DFT results

[r²SCAN] MgHf2WC4 in R3m: volume per atom = 11.8 Å^3/atom
[r²SCAN] rhombohedral ZnIn15O24 in #148: volume per atom = 13.0 Å^3/atom
[r²SCAN] orthorhombic Be2GaGe2N5 in #36: volume per atom = 9.7 Å^3/atom
[r²SCAN] MgZnO2 in P4/nmm: volume per atom = 9.6 Å^3/atom
[r2SCAN+rVV10] monoclinic ZnBe3Se4 in #6: volume per atom = 18.4 Å^3/atom
[HSE06] triclinic Ti7Ge16O45(TeO3) in #1: volume per atom = 13.1 Å^3/atom
[r2SCANh] orthorhombic CuGaSeS in #24: volume per atom = 20.1 Å^3/atom
[r²SCAN] hexagonal Sc2Zr4GaC4Br in #194: volume per atom = 15.7 Å^3/atom
[r²SCAN] monoclinic Ta2O5 (tantalum(V) oxide) in #12: volume per atom = 12.7 Å^3/atom [measured: Ta2O5 (Pmmm): volume = 12.73 Å³/atom (diffraction)]
[revTPSS] tetragonal TaMoN in #129: volume per atom = 12.2 Å^3/atom [measured: volume = 12.34 Å³/atom (diffraction)]
[r²SCAN] triclinic GdMg11FeSi11O36 in #1: volume per atom = 8.5 Å^3/atom
[PBEsol] rhombohedral Li3V4B10F2 in #166: volume per atom = 8.1 Å^3/atom
[r²SCAN] CaY7Ag2GeSi6As3 in R3m: volume per atom = 22.2 Å^3/atom
[r²SCAN] monoclinic CsZr3CoP2S2 in #11: volume per atom = 20.3 Å^3/atom
[r2SCANh] hexagonal LuB3C3 in #189: volume per atom = 10.9 Å^3/atom
[r2SCAN+rVV10] rhombohedral Sn3Sb4 in #166: volume per atom = 29.2 Å^3/atom